Computed values

| Compound | Space group | Case | Theory | Atomic volume [Å^3/atom] | expt. |
|---|---|---|---|---|---|
| SrV2O6 | C2/m | +1.6% biaxial strain in the (010) plane | r2SCAN | 13 | unstrained SrV2O6 (Pnma): volume = 12.49 Å³/atom (diffraction) |
| HfWGa4 | F-43m | - | HSE03 | 16 | - |